Computed values

1. MgMoN2 in P63/mmc, +1.5% biaxial strain in the (10-10) plane: PET-OMAD-S (machine-learned potential) volume 10 Å³/atom; vs expt.: unstrained MgMoN2 (P63/mmc): volume = 9.68 Å³/atom (298 K, diffraction)
2. Rh7Ir in Fm-3m, no. 225: r2SCAN+SOC volume 14 Å³/atom
3. scheelite-type HfSiO4 in I41/a, no. 88, +1.2% biaxial strain in the (110) plane: OFR2 volume 10 Å³/atom; vs expt.: unstrained HfSiO4 (I41/amd): volume = 10.73 Å³/atom (diffraction)
4. RuY2Si in Amm2, no. 38: HSE volume 22 Å³/atom
5. Zn2Au8ScHf in P-1, no. 2, at 1.5 GPa: HSE volume 17 Å³/atom
6. AuGaTe2 in I-42d: PET-MAD-S 1.6 (machine-learned potential) volume 30 Å³/atom
7. GaAgCoSe2S in P1, no. 1: r²SCAN (remark: not the ground state) volume 23 Å³/atom
8. HfSeH2 in R-3m, no. 166: vdW-DF3-opt1 volume 13 Å³/atom
9. LaNi2As2 in Fmmm: PET-OMat-S (machine-learned potential) volume 17 Å³/atom
10. CuHg5 in P4/mmm, no. 123: PET-OMAD-S (machine-learned potential) volume 20 Å³/atom
11. α-quartz SiO2 in P3221, no. 154, +1% uniaxial strain along [0001]: Tersoff (force field) volume 14 Å³/atom; vs expt.: unstrained SiO2 (P3221): volume = 12.56 Å³/atom (298 K, diffraction)
12. AlGa6AsSb6 in Imm2, no. 44, -1% uniaxial strain along [100]: r²SCAN volume 28 Å³/atom